{"compound": "orthorhombic ordered GaP0.2As0.8", "space_group": "Imm2, orthorhombic", "lab value": "GaP0.2As0.8 (alloy, F-43m): band gap = 1.62 eV (300 K)", "method": "LDA", "calculated bandgap [eV]": 0.5}
{"compound": "tetragonal intermetallic Hf5Ru4Zn", "space_group": "P4/mmm, tetragonal", "method": "PBEsol", "calculated bandgap [eV]": 0.0}
{"compound": "monoclinic intermetallic NbW6Al", "space_group": "C2/m, monoclinic", "method": "HISS", "calculated bandgap [eV]": 0.0}
{"compound": "ZrCoGe", "space_group": "Pnma", "system": "(010) surface, 9.7 Å film", "method": "WC", "calculated bandgap [eV]": 0.0}
{"compound": "monoclinic CaO2 (calcium oxide)", "space_group": "C2/c, monoclinic", "system": "(010) surface, 3.5 Å thin film", "method": "HISS", "calculated bandgap [eV]": 5.4}
{"compound": "monoclinic Ti8ZnSb2 (titanium zinc antimonide)", "space_group": "C2/m, monoclinic", "system": "(001) surface, 12.7 Å thin film", "method": "r2SCAN", "calculated bandgap [eV]": 0.0}
{"compound": "orthorhombic LiGdO2 (lithium gadolinium oxide)", "space_group": "Pnma, orthorhombic", "system": "(001) surface, 7.9 Å thin film", "method": "HSEsol", "calculated bandgap [eV]": 3.2}
{"compound": "Ta2NbAsP2", "system": "(010) film, thickness ≈ 15 Å, indexed as {10-10} in the underlying hexagonal cell, W substituted for the outermost Ta", "method": "BEEF-vdW", "calculated bandgap [eV]": 0.0}